Simulation summary

TiNb2Si2C5 (R3m), on the lattice of HfNb2Si2C5 by PET-OMat-S (machine-learned potential) → lowest optical phonon at the zone centre (negative if imaginary) 67.18 cm⁻¹
Hg1 S3 Se2 Zn4 (#160) by r2SCAN → lowest optical phonon at the zone centre (negative if imaginary) 22.40 cm⁻¹
Hg1 Se2 Zn1 (#156) by Stillinger-Weber (force field) → lowest optical phonon at the zone centre (negative if imaginary) 34.89 cm⁻¹
cadmium silicon diphosphide (#122), -1.5% isotropic strain within the (001) plane by PBEsol → lowest optical phonon at the zone centre (negative if imaginary) 61.86 cm⁻¹, mean lattice thermal conductivity at 300 K 13.20 W/(m K), lattice thermal conductivity across the c axis at 300 K 13.56 W/(m K), lattice thermal conductivity along the c axis at 300 K 12.46 W/(m K), mean lattice thermal conductivity at 300 K with a single isotope of each element 13.60 W/(m K) [experimental value: unstrained CdSiP2 (I-42d): thermal conductivity = 13.6 W/(m K) (295 K)]
melonite (nickel ditelluride) by rVV10 → lowest optical phonon at the zone centre (negative if imaginary) 74.42 cm⁻¹
Li2HgGeTe4 (I-42m) by r2SCAN → lowest optical phonon at the zone centre (negative if imaginary) 32.32 cm⁻¹
Al3 Hf2 W1 (#166), -1.5% strain applied along the [0001] axis by PBEsol → lowest optical phonon at the zone centre (negative if imaginary) 96.66 cm⁻¹
Br1 Cd2 Cl1 Cs2 F4 (#107) by r2SCAN → lowest optical phonon at the zone centre (negative if imaginary) 49.01 cm⁻¹, mean electronic relative permittivity 2.499, long-wavelength refractive index (mean over directions) 1.581, birefringence (extraordinary less ordinary index) 0.050
As1 Na1 Sr1 (#216), constrained to the NaSrP lattice by PBEsol (remark: doubtful) → lowest optical phonon at the zone centre (negative if imaginary) 165.1 cm⁻¹
In4PAsSb2 (Pmm2), +1% biaxial strain in the (001) plane by PET-OMat-S+D3(BJ) (machine-learned potential) → lowest optical phonon at the zone centre (negative if imaginary) 29.85 cm⁻¹
B1 scandium(III) nitride, -1.5% isotropic strain within the (110) plane by HSE06 → lowest optical phonon at the zone centre (negative if imaginary) 314.1 cm⁻¹
Cd3 Mn2 Se1 Te4 (#119) by PET-OMat-S+D3(BJ) (machine-learned potential) (remark: not the ground state) → lowest optical phonon at the zone centre (negative if imaginary) 27.06 cm⁻¹